Computed values

At the PBE+D3 level, a sheet of α-SnO in P4/nmm (2 layers) shows an ionization potential of 4.54 eV. Measurements on SnO (P4/nmm) find an ionisation energy of 4.65 eV (film, p-type, measured in air, photoelectron spectroscopy in air).

At the AM05 level, a S substitutional on N (next to 1 In and 3 Sc) in In1 N2 Sc1 in No. 31 (site fraction 1/16) (remark: doubtful: it includes the strain energy of another functional's geometry) shows a substitution energy of 0.83 eV.

According to DFT-PBE, the (100) ferroelectric orthorhombic HfO2 surface (t_film = 5.2 Å) has an ionization potential of 7.39 eV.

At the DFT (LDA) level, the (11-20) C1 Ge2 Si3 surface in No. 156 (t_film = 7.3 Å) (remark: doubtful: it includes the strain energy of another functional's geometry) shows a surface energy of 0.88 J/m2.

At the CHGNet 0.3.0 (machine-learned potential) level, Ga2 N1 P1 in No. 156 shows a volume of 16.2 Å³/atom.

At the DFT-PBEsol level, the (100) Hf1 Se1 Si1 surface in No. 129 (t_film = 5.4 Å) shows a work function of 4.50 eV.

According to DFT-PBEsol, the (100) Al4 Ga1 Sb5 surface in No. 44 (t_film = 8.7 Å) has a calculated smallest direct gap of 0.654 eV. Experiment gives Al0.8Ga0.2Sb (alloy, F-43m) a band gap of 1.49 eV (300 K, cast ingot, p-type 8.6e17 to 2.8e18 cm-3, optical).

According to DFT (LDA), Mn3 Ni1 O8 Ti2 in No. 166 (remark: not the ground state; doubtful: it includes the strain energy of another functional's geometry) has an energy of mixing from Ni2TiO4 and Mn2TiO4 in the Fd-3m structure of 29.70 meV/atom.

According to DFT-PBEsol, the (100) C6 Nb1 Ta5 surface in No. 12 (t_film = 14.2 Å) has a work function of 4.20 eV.

At the PET-OMat-S+D3(BJ) (machine-learned potential) level, a sheet of CdPSe3 in R-3 (1 layer) shows a cleavage energy of 0.30 J/m2.

According to DFT-r2SCAN, Mg1 O4 Zn3 in No. 8 has a volume of 11.8 Å³/atom.

According to rev-vdW-DF2, a nanosheet of S1 Sn1 Te1 in No. 156 (layer count 5) has a calculated band gap of 0.00 eV.

At the DFT-PBE level, the (100) MnP-type RhGe surface (t_film = 8.5 Å) shows a work function of 4.63 eV.

At the DFT-PBE level, Bi1 K2 O6 Sb1 in No. 146 shows a formation energy of -1.33 eV/atom.

According to DFT-r2SCAN, the (110) Mg1 O1 surface in No. 225 (t_film = 8.9 Å) has an ionization potential of 4.84 eV. Experimentally, Mg1 O1 (Fm-3m) has an ionisation energy of 9.1 eV (UPS).

According to DFT-PBE, Mo2 Nb2 S1 Se5 in No. 6 has a formation energy of -0.70 eV/atom.

At the TPSS level, the (111) surface of Sr2FeH6 in Fm-3m (8.6 Å film) (remark: doubtful) shows an electron affinity of 0.86 eV.

According to DFT (LDA), Al1 Cs1 O1 S1 in No. 74 has a formation energy of -2.06 eV/atom.

According to DFT-r2SCAN, a P substitutional on O (next to 1 Ti) in Hf1 O4 Ti1 in No. 11 (site fraction 1/32) has a net spin moment of the cell of 1 μB and a largest spin moment on one atom of 0.159 μB.

According to DFT-r2SCAN, Bi substituting for Mg (site 2 of 2) in Mg4ZrSnO8 in P2/m (12.5% Bi) has a lattice constant a of 5.277 Å, a lattice constant b of 3.165 Å, a lattice constant c of 10.05 Å, a mean distance from the doped site to its 6 nearest neighbours of 2.388 Å and a change in volume per atom of 6.602 %.

According to optB88-vdW, Mo1 Re1 S6 W1 in No. 8 has a density of states within about 0.2 eV of the Fermi level of 0.439 states/eV per atom.

According to DFT-PBEsol, cubic ScF3 has a lattice constant a of 4.026 Å, a density of 2.594 g/cm³, a mean distance to the nearest neighbour of 2.013 Å and a mean distance from Sc to its 6 nearest neighbours of 2.013 Å. Experiment gives it a = 4.013 Å (300 K, diffraction) and a density of 2.5 g/cm³.

According to SevenNet-0 (machine-learned potential), a neutral O vacancy (site 1 of 5) in O2 Si1 in No. 5 (supercell size: 24 atoms, chemical potential limit: O-rich) has a formation energy of 5.70 eV.

According to DFT-PBEsol, the (100) orthorhombic RuB2 surface (t_film = 8.5 Å) has a surface energy of 2.90 J/m2.